When CuIrTe4 (P2/m, #10) is calculated with r²SCAN+rVV10, the E_form is -0.2 eV/atom.
We ran PBEsol on Pd4Al3Sn (P2_1, #4) and found that its density is 8.51 g cm⁻³, its formation energy with respect to competing phases is 45 meV per atom and its density of states at the Fermi level is 0.21 per eV per atom.
When MnNi2In2 (P-3m1, #164) is calculated with r2SCAN, the magnetic moment per atom is 0.0 μB/atom.
When FeV3N4(0001) surface (P-6m2, #187) is calculated with r2SCAN, the work function Φ is 5.9 eV.
When a neutral oxygen vacancy defect in Ti2TaO6 (C2/m, #12) (O-rich) is calculated with r²SCAN+U, the E_f is 6.2 eV.
When Hf4ZnPb2 (Cmmm, #65) is calculated with r²SCAN+rVV10, the magnetic moment per atom is 0.0 μB/atom.
We ran r2SCAN on Sc2Ru4SnTe(100) surface (P4/mmm, #123) and found that its surface energy γ is 1.8 J m-2.
We ran r2SCAN on Cs2Ir2PtGe3 (Cmcm) and found that its shear modulus of elasticity is 15 GPa and its Young's modulus is 40 GPa.
When W2RuN (P-6m2) is calculated with r2SCAN, the E_form is -0.3 eV/atom.
When Cs(H2S)(SeH) (Cm, #8) is calculated with an optimally tuned hybrid (PBE-based, with a spin-orbit correction), the calculated optimally tuned hybrid-functional separation between the lowest direct gap and the fundamental gap is 0.04 eV.
When Zn2InAl3Se8 (P-4, #81) is calculated with derived from HSE06, and from the study of doping limits (r²SCAN+rVV10, against HSE06's band edges), the Fermi energy range ΔEF between the two doping limits is 1.28 eV.
We ran r²SCAN+U on CuTi2O5 (C2/m, #12) and found that its maximum local moment m_max is 0.67 μB, its saturation magnetisation μ_0M_s is 0.00 T and its energy advantage of parallel spin alignment over the best alternative arrangement is -8.5 meV per magnetic atom.
We ran r2SCAN on LiTaNb2 (Cmme, #67) and found that its cell volume per atom is 18 A^3/atom.
When CaMn(BO3)2 (R-3c, #167) is calculated with r2SCAN, the magnetic moment per atom is 0.0 μB/atom.
We ran r2SCAN on δ-Ni2Al3 (P-3m1, #164) and found that its E_form is -0.6 eV/atom. When it is measured, the formation enthalpy is -67.5 kcal/mol (298 K).
When Ta3Te2 (C2/m) is calculated with r²SCAN+rVV10, the magnetic moment per atom is 0.0 μB/atom.
When Hf2Nb3Al2Si2(101) surface (Pnma, #62) is calculated with RPBE (remark: on (101), C next to Hf and Nb, H to Al and Nb), the RPBE dissociative adsorption energy of CH4 (adjacent fragments) is -0.27 eV.
We ran r²SCAN+U on MgVO2 (Fd-3m, #227) and found that its cell volume per atom is 10 A^3/atom.
We ran r2SCAN on the (010) surface of Y4GaTe3 (Cmcm) (remark: on (010), next to Y) and found that its r²SCAN barrier height ΔE‡ for dissociating adsorbed NH3 is 1.98 eV, its r2SCAN E_act for surface dissociation of NH3 (gas-phase initial state) is 1.15 eV and its NH3 dissociation TS energy (r2SCAN) is 1.15 eV.
When Sc2NiSi (Fm-3m) is calculated with r²SCAN+rVV10, the density is 4.45 g cm⁻³, the formation energy with respect to competing phases is 173 meV per atom, the atomisation energy per atom is 5.11 eV/atom and the density of states at the Fermi level is 0.45 per eV per atom.
When K7NdIrTa7O24 (P1, #1) is calculated with r²SCANh, the cell volume per atom is 13 A^3/atom.
When Zn3BeO4 (Pmn2_1, #31) is calculated with r²SCAN+rVV10, the calculated bandgap energy is 2.2 eV.
We ran r2SCAN on KNa7(110) surface (Fm-3m, #225) and found that its surface energy γ is 0.2 J m-2.
We ran HSE06 on Si2C (P4_2/ncm, #138) and found that its calculated bandgap energy is 1.7 eV.
We ran r2SCAN on LaSmO2I2 (Pmma, #51) (remark: 4f moments left out) and found that its magnetic moment per atom is 0.0 μB/atom.
We ran r2SCAN on Ba3Ca4Ge13 (P2_1/m, #11) and found that its E_form is -0.6 eV/atom.
When NaPdF3 (Pnma) is calculated with a learned potential, on slabs that it relaxed and DFT didn't, the area-weighted surface energy of the Wulff shape (MLIP-relaxed slabs, no DFT relaxation) is 0.20 J m-2, the Wulff area fraction of the main facet family from slabs relaxed with a machine-learning potential but not with DFT is 58 %, the equilibrium crystal shape (ECS) flatness (slabs relaxed by ML potential, not DFT) is 2.61, the elongation of the equilibrium crystal shape from slabs relaxed with a machine-learned potential rather than DFT is 1.21 and the equilibrium morphology sphericity (slabs optimised by ML potential, not by DFT) is 0.74.
When InS (P6_3/mmc, #194) is calculated with r²SCAN+rVV10, the bulk elastic modulus is 32 GPa.
We ran r²SCAN+rVV10 on AgHgSI (P2_12_12_1, #19) and found that its density is 6.73 g cm⁻³, its formation energy with respect to competing phases is -7 meV per atom and its atomisation energy per atom is 2.37 eV/atom. Experimentally, AgHgSI (high-temperature orthorhombic) has a density of 6.67 g/cm³ (directly measured density).
When body-centered cubic V(110) surface is calculated with r2SCAN, the work function Φ is 4.9 eV. Experiment gives V (Im-3m) a work function of 4.3 eV.
When EuZn7Ni8(CN)32 (I-42m) is calculated with HSEsol, the density is 2.16 g cm⁻³ and the formation energy with respect to competing phases is 278 meV per atom.
When a vanadium-for-beryllium substitution in BeSi2CN2 (Cm, #8) is calculated with r²SCAN, against HSE06's band edges, the EC − ED is 0.72 eV, the EA − EV is 3.70 eV and the energy depth of the deepest V-related level is 1.00 eV.